Calculated properties

crystal, symmetry, system, method, remark, result, experiment
ScCu2InO4, "C2/m, No. 12", "(010) in-plane biaxial strain of -4.5%, no out-of-plane cell relaxation", DFT (PBEsol), -, calculated band gap 1.52 eV, -
CdMnTe2, "Cm, No. 8", "(001) in-plane biaxial strain of +1.5%, no out-of-plane cell relaxation", DFT (PBEsol), -, mean electron effective mass 1.27 m_e, -
Al3As2Sb, "I-4m2, No. 119", -, SevenNet-l3i5 (machine-learned potential), without LO-TO splitting, highest zone-center phonon frequency 354 cm-1, -
ordered PbZr0.5Ti0.5O3, "Imm2, No. 44", -, LAK, -, formation energy -2.76 eV/atom, -
CuAu-ordered In0.5Ga0.5Sb, "P-4m2, No. 115", -, DFT (PBEsol), -, volume 31.5 Å³/atom, -
hexagonal cupric selenide, -, under uniaxial strain of +1% in the [0001] direction, PBE+D4, -, calculated band gap 0.00 eV, -
Ba3Cd2As4, "C2/m, No. 12", biaxially strained by +0.5% in the (100) plane, DFT (PBE), -, "energy relative to the unstrained cell 0.354 meV/atom; mean in-plane stress, positive in tension 0.409 GPa", -
Cu2AgAl2, "R-3m, No. 166", -, PET-OMat-S (machine-learned potential), -, formation energy -0.04 eV/atom, -
trigonal tellurium, -, -, DFT (PBEsol), doubtful, shear modulus (Hill average) 28.67 GPa; Young's modulus (Hill average) 71.98 GPa; elastic constant C11 73.70 GPa; elastic constant C12 20.11 GPa; elastic constant C13 44.32 GPa; elastic constant C33 97.03 GPa, "shear modulus 16 GPa (trigonal), Young's modulus 41.2 GPa (291 K), C11 32.57 GPa (single crystal), C12 8.45 GPa (single crystal), C13 25.7 GPa (trigonal, single crystal, 298 K), C33 72.2 GPa (trigonal, single crystal)"
WTiS4, "Imma, No. 74", -, DFT (r2SCAN), -, lattice constant a 6.658 Å; lattice constant b 6.998 Å; lattice constant c 9.637 Å; density 5.325 g/cm³; mean distance to the nearest neighbour 2.415 Å; shortest distance from S to its first shell of neighbours 2.411 Å, -
Nb2Si3C5, "R3m, No. 160", under uniaxial strain of -1% in the [0001] direction, DFT (PBEsol), -, volume 11.7 Å³/atom, -
InGaAlP3, "C222, No. 21", -, PW91, doubtful: it includes the strain energy of another functional's geometry, energy relative to the Imm2 order 0.693 meV/atom, -
InGaAlSb3, "Cm, No. 8", -, WC, -, calculated smallest direct gap 0.177 eV, -
ordered In0.4Ga0.2Al0.4P, "R3m, No. 160", under uniaxial strain of +2.4% in the [1-100] direction, DFT (r2SCAN), without LO-TO splitting, highest zone-center phonon frequency 457 cm-1, -
Hf3Nb2WN6, Cmmm, at 10 GPa, DFT (PBEsol), -, volume 10.5 Å³/atom, -
MgCu3O4, "P-43m, No. 215", pressure: 8 GPa, DFT (PBEsol), -, density of states within about 0.2 eV of the Fermi level 1.080 states/eV per atom; largest spin moment on one atom 0.000 μB, -